First-principles data

* GeSiCSn [P3m1, No. 156], B$_\text{C}$, under -3% of biaxial strain in the (0001) plane (on the ordered crystal's own axes), 11.1% B: GGA-PBEsol lattice parameter along the a axis 3.594 Å, c-axis lattice parameter 6.285 Å, mean distance between the dopant and the closest atom 1.974 Å, volume change per atom 0.519 %
* vacancy-ordered double perovskite rubidium hexaiodoplatinate(IV): GGA-PBEsol lattice parameter along the a axis 11.15 Å [observed: a = 11.217 Å (diffraction)]
* iron hemiboride [I4/mcm, No. 140], C$_\text{B}$, 12.5% C: GGA-PBEsol lattice parameter along the a axis 4.961 Å, c-axis lattice parameter 4.180 Å, average distance from the dopant site to its 10 nearest neighbors 2.116 Å, volume change per atom -0.394 %
* YAl$_2$N$_3$ [P$\bar{3}$m1, No. 164]: GGA-PBE lattice parameter along the a axis 3.106 Å, c-axis lattice parameter 7.554 Å
* W3MoSe6Te2 [P3m1], P substituting for Se (site 1 of 6), 5.56% P: rev-vdW-DF2 lattice parameter along the a axis 3.361 Å, c-axis lattice parameter 26.45 Å, average distance from the dopant site to its 3 nearest neighbors 2.408 Å, volume change per atom -0.628 %
* platinum [Fm$\bar{3}$m, No. 225], Mn$_\text{Pt}$, 1 in 27: GGA-PBEsol lattice parameter along the a axis 3.910 Å, average distance from the dopant site to its 12 nearest neighbors 2.734 Å, volume change per atom -0.467 %
* cuprite-type disilver oxide: DFT-LDA lattice parameter along the a axis 4.640 Å, density 7.707 g cm⁻³, ⟨d$_{NN}$⟩ 2.009 Å, minimum distance between any two atoms 2.009 Å [observed: a = 4.736 Å (cubic), density 7200 kg/m³]
* InGa$_2$Al$_2$As$_5$ [Cm, No. 8], Sn$_\text{Ga}$ (site 1 of 2), 1 in 6: GGA-PBEsol lattice parameter along the a axis 7.121 Å, unit-cell edge length b 4.100 Å, c-axis lattice parameter 16.84 Å, average distance from the dopant site to its 4 nearest neighbors 2.658 Å, volume change per atom 2.153 %
* D023 zirconium trialuminide, Hg$_\text{Al}$ (site 3 of 3), 4.17% Hg: r²SCAN lattice parameter along the a axis 4.020 Å, c-axis lattice parameter 17.24 Å, average distance from the dopant site to its 12 nearest neighbors 2.950 Å, volume change per atom 1.248 %
* Sr$_5$Si$_2$Se [P4/mmm, No. 123], La$_\text{Sr}$ (4-fold site), 5% La: GGA-PBEsol lattice parameter along the a axis 4.645 Å, c-axis lattice parameter 11.95 Å, average distance from the dopant site to its 4 nearest neighbors 3.149 Å, volume change per atom -1.006 %
* calcite calcium carbonate: r²SCAN lattice parameter along the a axis 5.021 Å, c-axis lattice parameter 16.96 Å [observed: a = 4.99, c = 17.062 Å (calcite, powder, precipitated at 80 C, no additive, XRD)]
* γ-copper monobromide: GGA-PBE lattice parameter along the a axis 5.724 Å, density 5.081 g cm⁻³, ⟨d$_{NN}$⟩ 2.478 Å, minimum distance between any two atoms 2.478 Å [observed: a = 5.69 Å (γ, 298 K), density 5.05 g/cm³]
* TiO2-II [Pbcn]: GGA-PBEsol lattice parameter along the a axis 4.545 Å, unit-cell edge length b 5.500 Å, c-axis lattice parameter 4.891 Å [observed: a = 4.531, b = 5.501, c = 4.906 Å (powder, on the paper's own axes)]
* K$_3$BaSe$_2$Cl [P4/mmm, No. 123]: r²SCAN lattice parameter along the a axis 6.551 Å, c-axis lattice parameter 6.406 Å
* Heusler NbRu$_2$Al, Ti$_\text{Nb}$, 1 in 8: r²SCAN lattice parameter along the a axis 6.143 Å, average distance from the dopant site to its 8 nearest neighbors 2.654 Å, volume change per atom -0.598 %
* InPS$_4$ [I$\bar{4}$, No. 82]: GGA-PBEsol lattice parameter along the a axis 5.648 Å, c-axis lattice parameter 8.961 Å [observed: a = 5.6, c = 9.02 Å (structure determination)]
* cubic perovskite potassium zinc trifluoride: GGA-PBE lattice parameter along the a axis 4.132 Å, density 3.800 g cm⁻³, ⟨d$_{NN}$⟩ 2.237 Å, mean nearest-neighbour (NN) distance of potassium for a coordination number of 12 2.922 Å [observed: a = 4.055 Å, density 4.02 g/cm³ (perovskite)]
* TiNb3C2N2 [P3m1]: r²SCAN lattice parameter along the a axis 2.997 Å, c-axis lattice parameter 22.59 Å
* K [Fm-3m]: GGA-PBEsol (remark: doubtful) lattice parameter along the a axis 6.571 Å, ⟨d$_{NN}$⟩ 4.647 Å, mean nearest-neighbour (NN) distance of potassium for a coordination number of 12 4.647 Å
* SnBiSbTe$_4$, freestanding sheet: GGA-PBE lattice parameter along the a axis 4.411 Å, unit-cell edge length b 7.648 Å, ⟨d$_{NN}$⟩ 3.105 Å, vertical height h between the lowest and highest atoms 11.23 Å, mean nearest-neighbour (NN) distance of tin for a coordination number of 6 3.179 Å
* Pb$_3$SSe$_2$ [Immm, No. 71]: r²SCAN lattice parameter along the a axis 4.318 Å, unit-cell edge length b 6.117 Å, c-axis lattice parameter 12.96 Å, density 7.870 g cm⁻³, ⟨d$_{NN}$⟩ 3.029 Å, minimum distance between any two atoms 2.998 Å
* GeSi$_3$ [Cm, No. 8], As$_\text{Ge}$ (site 2 of 2), 12.5% As: r²SCAN lattice parameter along the a axis 13.90 Å, unit-cell edge length b 3.940 Å, c-axis lattice parameter 6.303 Å, average distance from the dopant site to its 4 nearest neighbors 2.404 Å, volume change per atom -0.177 %
* Ta$_2$W$_4$CN$_5$ [Cm, No. 8]: r²SCAN lattice parameter along the a axis 5.804 Å, unit-cell edge length b 5.750 Å, c-axis lattice parameter 7.675 Å, interaxial angle β in the conventional cell 100.9 °
* wurtzite zinc telluride [P6$_3$mc, No. 186]: GGA-PBEsol lattice parameter along the a axis 4.278 Å, c-axis lattice parameter 7.045 Å, density 5.740 g cm⁻³, ⟨d$_{NN}$⟩ 2.626 Å, minimum distance between any two atoms 2.626 Å [observed: a = 4.27, c = 6.99 Å (diffraction); ZnTe (F-43m): density 5.7 g/cm³ (300 K)]
* ThSiS [I4/mmm, No. 139]: r²SCAN lattice parameter along the a axis 3.911 Å, c-axis lattice parameter 17.22 Å
* Ni2In3, (0001) film, about 11 Å thick: GGA-PBEsol lattice parameter along the a axis 4.352 Å, ⟨d$_{NN}$⟩ 2.619 Å, vertical height h between the lowest and highest atoms 8.945 Å
* W$_3$MoS$_4$Te$_4$ [Pm, No. 6], Br$_\text{S}$ (site 2 of 4), 1 in 8: r²SCAN+D3(BJ) lattice parameter along the a axis 6.082 Å, unit-cell edge length b 3.319 Å, c-axis lattice parameter 13.64 Å, average distance from the dopant site to its 3 nearest neighbors 2.599 Å, volume change per atom 2.192 %
* WMoN [I$\bar{4}$m2, No. 119]: r²SCAN lattice parameter along the a axis 4.278 Å, c-axis lattice parameter 7.903 Å
* Na$_3$Ag$_2$F$_5$ [Immm, No. 71], O$_\text{F}$ (site 1 of 3), 10% O: GGA-PBE lattice parameter along the a axis 3.425 Å, unit-cell edge length b 4.674 Å, c-axis lattice parameter 17.53 Å, average distance from the dopant site to its 6 nearest neighbors 2.332 Å, volume change per atom -1.770 %
* LaPt2Si [R-3m]: GGA-PBEsol lattice parameter along the a axis 4.185 Å, c-axis lattice parameter 15.67 Å
* zirconium(IV) oxide [Pnma, No. 62]: GGA-PBEsol lattice parameter along the a axis 6.463 Å, unit-cell edge length b 3.997 Å, c-axis lattice parameter 9.652 Å, density 3.282 g cm⁻³, ⟨d$_{NN}$⟩ 1.985 Å, minimum distance between any two atoms 1.941 Å [observed: ZrO2 (α, monoclinic, P21/c): density 5.68 g/cm³ (293 K)]
* Mo$_4$FeCoB$_4$ [P4/m, No. 83], Ga$_\text{B}$, 12.5% Ga: GGA-PBE lattice parameter along the a axis 5.792 Å, c-axis lattice parameter 3.268 Å, mean distance between the dopant and the closest atom 2.130 Å, volume change per atom 5.192 %